First-principles data

layered perovskite Li₂SrTa₂O₇ [I4/mmm] | hybrid DFT (HSE06) | calculated widest gap near the Fermi level: 3.631 eV | calculated gap between filled and empty levels: 3.631 eV [observed: band gap 3.9 eV (powder, diffuse reflectance)]
Zn₆Te₅Se [I222] | Stillinger-Weber (force field) (remark: doubtful: it relaxed to a cell whose proportions differ from the given one's by over 8%) | shear modulus (Hill average): 20.97 GPa | Young's modulus (Hill average): 58.11 GPa | highest zone-centre vibration of the computed cell: 261.2 cm⁻¹ | energy of mixing from ZnTe and ZnSe in the P6422 structure: -19.14 meV/atom | Poisson's ratio (Hill average): 0.385 | longitudinal speed of sound in a polycrystal: 4.379 km/s
BaScAuSe₃ [P2₁/m], (010) face, 8.1 Å thick | hybrid DFT (HSE06) | mean distance to the nearest neighbour: 2.631 Å | distance between the film's outermost nuclei: 7.076 Å | shortest distance between two atoms: 2.496 Å
W₂TiSi₂C₅ [P3m1], neutral tungsten vacancy (V_W) (site 1 of 2), 40-site supercell, all Δμ = 0 relative to the elemental phases | DFT (PBEsol) | formation energy: 2.6 eV
In₃Ga₂As₅ [C2], (100) face, 9.4 Å thick | DFT (LDA) (remark: doubtful: the cells may differ in a second way, such as a distortion that only some of them made, so their differences needn't come from the stated change) | electron affinity: 4.3 eV
SrCuBi [P6̄m2], (112̄0) face, 18.2 Å thick | DFT (PBEsol) | density of states within about 0.2 eV of the Fermi level: 0.249 states/eV per atom
Y₅PdCu₄ [P4/mmm], (110) face, 9.7 Å thick | DFT (r2SCAN) | density of states within about 0.2 eV of the Fermi level: 0.800 states/eV per atom
Cu₃SbS₄ [Pmn2₁], magnesium-on-copper substitution (Mg_Cu) (site 1 of 2), 1 out of 12 | DFT (LDA) (remark: doubtful: it includes the strain energy of another functional's geometry) | substitution energy: -1.4 eV